Simulation summary

Formula	Space group	Case	Functional	Average volume per atom [Å^3/atom]	experimental value
anti-ReO3 copper nitride	-	under biaxial strain of +2.4% in the (110) plane	hybrid DFT (HSE06)	14.2	unstrained Cu3N (Pm-3m): volume 13.87 Å³/atom (diffraction)
InPdPtSc	F-43m, #216	under biaxial strain of -3.6% in the (111) plane	r2SCAN+SOC	16.8	-
NiCo4	Immm, #71	-	MEAM (force field)	11.0	-
zirconium monotelluride	P-6m2, #187	-	rMS-RPBEl	23.9	volume 23.68 Å³/atom (diffraction)